Computed values

formula; space group; case; method; result; expt.
PbGeSi; Imma; -; PBEsol; "mass per unit volume 6.287 g/cm3; mean NN distance 2.490 angstrom; unit-cell edge length a 3.905 angstrom; lattice parameter b 4.295 angstrom; c lattice constant 19.40 angstrom; average of the 4 shortest interatomic distances from the Pb site 2.873 angstrom"; -
alpha-BiF3; -; started as Fm-3m; PBEsol; "mass per unit volume 9.573 g/cm3; unit-cell edge length a 5.693 angstrom"; density = 8.3 g/cm³ (cubic, 298 K), a = 5.86 Å (cubic)
ordered Sc0.5In0.5N; P4/mmm; -; PBEsol; "mass per unit volume 6.540 g/cm3; mean NN distance 2.276 angstrom; unit-cell edge length a 3.219 angstrom; c lattice constant 4.603 angstrom; average of the 6 shortest interatomic distances from the In site 2.284 angstrom"; -
BiSc2O4I; P4/mmm; -; PBEsol; "mass per unit volume 5.383 g/cm3; mean NN distance 2.201 angstrom; unit-cell edge length a 3.904 angstrom; c lattice constant 9.914 angstrom; average of the 2 shortest interatomic distances from the I site 2.830 angstrom"; -
rock-salt LaP; Fm-3m; -; PBE; "mass per unit volume 5.086 g/cm3; mean NN distance 3.027 angstrom; unit-cell edge length a 6.054 angstrom; average of the 6 shortest interatomic distances from the P site 3.027 angstrom"; density = 5.22 g/cm³, a = 6.02 Å (cubic)
Ti3Hf2SiCN3; Imm2; -; PBEsol; "mass per unit volume 7.697 g/cm3; mean NN distance 2.141 angstrom; unit-cell edge length a 3.136 angstrom; lattice parameter b 4.418 angstrom; c lattice constant 18.15 angstrom"; -
AgKO; I4/mmm; -; r²SCAN; "mass per unit volume 4.100 g/cm3; mean NN distance 2.261 angstrom; unit-cell edge length a 9.843 angstrom; c lattice constant 5.450 angstrom; average of the 4 shortest interatomic distances from the K site 2.708 angstrom"; "a = 9.925, c = 5.458 Å (diffraction); AgKO (tetragonal, I-4): density = 4.01 g/cm³ (directly measured density)"
Ga8Hf; I4/mmm; -; PBE; "mass per unit volume 7.434 g/cm3; mean NN distance 2.905 angstrom; unit-cell edge length a 9.128 angstrom; c lattice constant 3.948 angstrom; average of the 12 shortest interatomic distances from the Hf site 2.965 angstrom"; -